Computed values

PBE run on Bi2IrFeO6 (P4mm) finished: net magnetic moment μ = 0.47 μB/atom
HSE06@PBE run on In4GaAlN6 (Cm), -2.4% axial strain in the [100] direction finished: theoretical energy gap = 1.57 eV
LDA run on MgMn2SbBi (P3m1) finished: net magnetic moment μ = 0.10 μB/atom
PBEsol run on Sc3InGa2N6 (C2/m), C2/m order with 53% unlike pairs finished: V/N = 10.9 Å³ per atom
PBEsol run on CsCl-type CoSi (Pm-3m) (remark: without LO-TO splitting) finished: highest optical phonon frequency at Γ = 282 cm^-1; vs expt.: CoSi (B20 cubic, P213): highest zone-centre phonon 423.4 cm⁻¹ (single crystal, 40 K, inelastic neutron scattering)
PBE run on Fe2CoNiB4 (Pm), +1% biaxial strain in the (001) plane finished: DOS within ~0.2 eV of EF = 0.500 states/eV per atom, spin polarization near the Fermi level = -57.00 %, largest local magnetic moment (spin contribution) = 0.791 μ_B, ΔE vs. the undeformed cell = 1.995 meV/atom, ⟨σ∥⟩ (tension positive) = 3.855 GPa
AM05 run on NaHNb2O6 (R3) finished: average electron effective mass = 1.03 m₀
PET-OMAD-S (machine-learned potential) run on Tl4C2TeSe (R3m) finished: V/N = 25.0 Å³ per atom
r2SCAN+rVV10 run on MgGe2ZrO5 (P3m1), +0.75% (0001) biaxial strain finished: perpendicular strain ε⊥ along the (0001) normal = -0.881 %
r²SCAN run on SnSi11 (P3m1), -2.25% (0001) biaxial strain, out-of-plane dimension fixed finished: average nearest-neighbor distance = 2.343 Å, minimum distance from Si to its nearest neighbors = 2.325 Å, longest Si bond length in the first coordination shell = 2.565 Å
r²SCAN run on PdPt4Ni3 (P4mm) finished: net magnetic moment μ = 0.52 μB/atom
PBE+D3(BJ) run on ZrPtP2Cl2 (Pm), -0.5% axial strain in the [100] direction finished: a = 4.428 Å, unit-cell parameter b = 3.946 Å, c-axis lattice parameter = 7.143 Å, ρ_calc = 5.585 g/cc, average nearest-neighbor distance = 2.388 Å, minimum distance from P to its nearest neighbors = 2.278 Å
PBEsol run on MgZnGe2O6 (R3), +1.5% biaxial strain in the (0001) plane finished: theoretical minimum vertical band gap = 2.844 eV
PBE run on CaMgHfGe2 (Cmmm), -1% (001) biaxial strain finished: V/N = 20.7 Å³ per atom
TPSS run on Hf4CN3 (Cmmm), +3% (100) biaxial strain, out-of-plane dimension fixed finished: DOS within ~0.2 eV of EF = 0.267 states/eV per atom
PET-OMAD-S+D3(BJ) (machine-learned potential) run on 2H-WSSe, -2% (0001) biaxial strain finished: ΔE vs. the undeformed cell = 13.45 meV/atom, ⟨σ∥⟩ (tension positive) = -6.307 GPa